Crystal & Symmetry & System & Functional & Result & observed \\
\hline
MgCu₂Se₂ & R3̄m & - & DFT-r2SCAN & electron effective mass 0.09 m_0 & - \\
CdY₄Se₇ & Cm & - & PBEsol+U & calculated band gap 0.71 eV & - \\
Ta5NbN6 & P-6 & - & DFT-PBEsol & Voigt–Reuss–Hill shear modulus 193.8 GPa; Young's modulus (Voigt–Reuss–Hill average) 484.8 GPa; elastic stiffness constant C11 552.7 GPa; elastic stiffness constant C12 223.2 GPa; elastic stiffness constant C13 167.9 GPa; elastic stiffness constant C33 697.7 GPa & - \\
Zr2CdC & P63/mmc & - & DFT-PBEsol & resistivity ρ at 300 K 39.0 μΩ-cm & - \\
Pd₃Zn & Pm3̄m & (001) plane strained biaxially by +1.5%, remaining dimensions unchanged & WC & minimum optical phonon frequency ω_min at the Γ point (imaginary modes negative) 122.9 1/cm & - \\
WOCl4 & I4 & - & DFT (LDA) & volume per atom 21.1 Å3/atom & volume = 23.94 Å³/atom (diffraction) \\
MgRh2Ga & Fm-3m & - & DFT-PBEsol & EPC constant λ 0.104; electronic MFP λ_e (T = 300 K) 33.48 nm & - \\
BeHgZnTe₃ & Imm2 & - & MACE-MPA-0 (machine-learned potential) & minimum optical phonon frequency ω_min at the Γ point (imaginary modes negative) 29.02 1/cm & - \\